According to LDA, TiMoS₄ (P6̄m2) (at 6 GPa) has a calculated band gap of 0.00 eV.

At the LDA level, WMoS₃Te (P3m1) shows a calculated band gap of 0.43 eV.

At the B3PW91 level, 2H-tungsten(IV) selenide (P6₃/mmc) (+0.8% [11̄00] uniaxial strain) shows a calculated band gap of 1.77 eV. Experimentally, unstrained WSe2 (P63/mmc) has a band gap of 1.2 eV (indirect).

At the GW (G0W0 from PBE) level, wurtzite aluminium antimonide shows a calculated band gap of 1.52 eV. Experiment gives AlSb (cubic, F-43m) a band gap of 1.62 eV (298 K).

At the HSE06 level, Au3Bi (Fm-3m) shows a calculated band gap of 0.00 eV.

At the rVV10 level, BiSe (Fm-3m) shows a calculated band gap of 0.00 eV.

At the LDA level, NiAs-type chromium(II) telluride ((101̄0)-layered antiferromagnetic order) shows a calculated band gap of 0.00 eV. When CrTe (B8_1 (NiAs type), P63/mmc) is measured, the band gap is 0 eV (metallic, no gap).

According to LAK, BaSrTiSnO₆ (F4̄3m) has a calculated band gap of 3.73 eV.

At the HSE06@PBE level, Li₆SbBi (R3̄m) (+1% biaxial (0001) strain at constant perpendicular cell length) shows a calculated band gap of 0.94 eV.

At the rev-vdW-DF2 level, WV₃Si₂Ge₂ (Pm) shows a calculated band gap of 0.00 eV.

At the optB86b-vdW level, NbW₂MoS₈ (Pmm2) shows a calculated band gap of 0.00 eV.

At the PBE+U level, zirconium titanate (P4̄m2) (at 12 GPa) shows a calculated band gap of 2.85 eV. Experiment gives ZrTiO4 (alloy, Pbcn) at ambient pressure a band gap of 3.65 eV (diffuse reflectance at room temperature).